Simulation summary

DFT-LDA predicts that SiSb (R3m, no. 160) has a mean atomic volume of 26.8 A^3/atom. DFT (r2SCAN) predicts that cubic KNbO₃ (at 12 gigapascals) has a mean atomic volume of 12.1 A^3/atom. As measured, KNbO3 (P4mm) at ambient pressure has a volume of 12.98 Å³/atom (diffraction). vdW-DF2 gives Ru₂CoNiAl₄ (P4/mmm, no. 123) (P4/mmm-ordered, unlike-pair fraction 100%) a mean atomic volume of 13.3 A^3/atom. DFT (PBEsol) gives NiPd₄In (Cmmm, no. 65) (at 3 gigapascals) a mean atomic volume of 14.4 A^3/atom. DFT (r2SCAN) gives Ru₄CoIr₇ (C2, no. 5) (under uniaxial strain of -1.2% in the [010] direction) a mean atomic volume of 13.6 A^3/atom. DFT (r2SCAN) predicts that Ca3In2O6 (I4/mmm) (at 3 GPa) has a mean atomic volume of 14.2 A^3/atom. r²SCAN+D3(BJ) predicts that ordered In₀.₇₅Ga₀.₂₅S (Cm, no. 8) has a mean atomic volume of 25.1 A^3/atom. hybrid DFT (HSE06) gives Pb2HgS2Cl2 (C2/m) a mean atomic volume of 31.6 A^3/atom. DFT (r2SCAN) gives Hf₄NiAs (P4/mcc, no. 124) a mean atomic volume of 18.5 A^3/atom. DFT (r2SCAN) gives Ni₃AgCuGa₃ (Pmm2, no. 25) (at 4 gigapascals) a mean atomic volume of 12.7 A^3/atom. DFT (PBEsol) predicts that ordered LaCuAs₀.₇₅P₀.₂₅ (Imm2, no. 44) (at 3 gigapascals) has a mean atomic volume of 19.8 A^3/atom. DFT (PBEsol) predicts that RuO₂ (P4₂/mnm, no. 136) (+0.5% equibiaxial strain in (110)) has a mean atomic volume of 10.4 A^3/atom. In experiments on unstrained RuO2 (P42/mnm), the volume is 10.46 Å³/atom (diffraction). r²SCAN+D3(BJ) gives C₂P₂O₆Te₂ (C2/c, no. 15) (at 6 gigapascals) a mean atomic volume of 12.6 A^3/atom. DFT (r2SCAN) gives TiCo₄Al₃ (P4/mmm, no. 123) (+1.2% equibiaxial strain in (110)) a mean atomic volume of 11.8 A^3/atom. PBEsol+D3 predicts that SrCuTeF (P4/nmm) has a mean atomic volume of 19.6 A^3/atom. DFT (r2SCAN) predicts that Fe₃N₂ (R-3c, no. 167) (120° spin configuration) (remark: doubtful) has a mean atomic volume of 10.1 A^3/atom. PET-OMat-S (machine-learned potential) predicts that PbSi₈C (R3m, no. 160) has a mean atomic volume of 20.0 A^3/atom. MACE-MPA-0 (machine-learned potential) predicts that ilmenite NiTiO₃ (R-3, no. 148) (under uniaxial strain of -1% in the [0001] direction) has a mean atomic volume of 10.4 A^3/atom. When unstrained NiTiO3 (R-3) is measured, the volume is 10.08 Å³/atom (diffraction). DFT (PBEsol) predicts that Co₅Al₆ (Immm, no. 71) has a mean atomic volume of 12.1 A^3/atom. DFT (r2SCAN) predicts that In2GaAlN4 (Imm2) (+2% biaxial strain in the (001) plane) has a mean atomic volume of 13.5 A^3/atom. SevenNet-l3i5 (machine-learned potential) gives Fe₂Co₂Ni (R3m, no. 160) (-1.2% equibiaxial strain in (0001)) a mean atomic volume of 11.0 A^3/atom. DFT (PBEsol) predicts that MnFe₄Al₃ (P4/mmm, no. 123) (under uniaxial strain of -2% in the [001] direction) has a mean atomic volume of 11.1 A^3/atom. SevenNet-0 (machine-learned potential) gives MnFe₅Pd₂ (Pmmm, no. 47) (+1% equibiaxial strain in (001)) (remark: doubtful: it relaxed to a cell whose proportions differ from the given one's by over 8%) a mean atomic volume of 12.9 A^3/atom. DFT (PBEsol) gives Nb₁₁Cr (Cmmm, no. 65) a mean atomic volume of 17.0 A^3/atom.